DFT results

crystal	symmetry	system	measured	method	atomic volume [A^3/atom]
β-MgMoO4	C2/m	-	volume = 13.23 Å³/atom (293 K, diffraction)	PET-OMAD-S (machine-learned potential)	13
CsRbO2	C2	C2 order with 62% unlike pairs	-	r2SCAN	24
MgHg3S2Se2	Fmm2	-	-	PET-OMat-S (machine-learned potential)	28
A15 Ta3Au	-	-2.4% uniaxial deformation along [110]	unstrained Ta3Au (Pm-3n): volume = 17.78 Å³/atom (diffraction)	EAM (force field)	19
W2CrSe4Te2	P3m1	external pressure of 8 GPa	-	r2SCAN+rVV10	20
Si7C	Pm	-	-	GFN1-xTB (tight binding)	19
Cs2CeI6	P-3m1	-	-	PBEsol+D3(BJ)	41
Ti4C3	R-3m	-	-	r2SCAN	12
Hf2Ti2BiSb	I4mm	-	-	r2SCAN	21
CsRb2Ag3As2	R-3m	-1.5% isotropic strain within the (0001) plane	-	r2SCAN	30
Sc4ZrN5	I4/m	+1% isotropic strain within the (100) plane	-	PET-MAD-S 1.6 (machine-learned potential)	12
Pt3SSe5	P31m	+1.5% uniaxial deformation along [11-20]	-	r2SCAN+D3(BJ)	21